PET-OMAD-S (machine-learned potential) gives chalcopyrite Ga2PAs (I-42d, #122) (remark: without LO-TO splitting) a maximum zone-center phonon frequency (no LO-TO splitting) of 359 cm^-1.
PBE gives B1 TaC (remark: without LO-TO splitting) a maximum zone-center phonon frequency (no LO-TO splitting) of 546 cm^-1.
PET-OMat-S (machine-learned potential) predicts that AuBiIn (F-43m, #216) (remark: without LO-TO splitting) has a maximum zone-center phonon frequency (no LO-TO splitting) of 88 cm^-1.
PET-MAD-S 1.6 (machine-learned potential) gives Ti2VCN2 (I4/mmm) (remark: without LO-TO splitting) a maximum zone-center phonon frequency (no LO-TO splitting) of 685 cm^-1.
PET-OMAD-S (machine-learned potential) predicts that rock-salt HfC (Fm-3m) (at 12 GPa) (remark: without LO-TO splitting) has a maximum zone-center phonon frequency (no LO-TO splitting) of 436 cm^-1.
PET-OMAD-S (machine-learned potential) predicts that KCuTe (P4/nmm, #129) (remark: without LO-TO splitting) has a maximum zone-center phonon frequency (no LO-TO splitting) of 153 cm^-1.
In the lab, unstrained ZnO (P63mc) shows a highest zone-centre phonon of 551.7 cm⁻¹ (single crystal, 10 K, inelastic neutron scattering). PBEsol predicts that zinc-blende ZnO (+4.5% (111) biaxial strain) (remark: without LO-TO splitting) has a maximum zone-center phonon frequency (no LO-TO splitting) of 360 cm^-1.
PBE gives hexagonal close-packed Y (remark: without LO-TO splitting) a maximum zone-center phonon frequency (no LO-TO splitting) of 150 cm^-1.
PET-OMAD-S (machine-learned potential) predicts that Mn2B (I4/mcm, #140) (remark: without LO-TO splitting) has a maximum zone-center phonon frequency (no LO-TO splitting) of 620 cm^-1.
PBEsol predicts that Mo3Ag (Pm-3m, #221) (remark: without LO-TO splitting) has a maximum zone-center phonon frequency (no LO-TO splitting) of 236 cm^-1.
PET-OMat-S+D3(BJ) (machine-learned potential) gives BeZn2S3 (P3m1, #156) (remark: without LO-TO splitting) a maximum zone-center phonon frequency (no LO-TO splitting) of 596 cm^-1.
PBEsol predicts that B2 WMo (remark: without LO-TO splitting) has a maximum zone-center phonon frequency (no LO-TO splitting) of 189 cm^-1.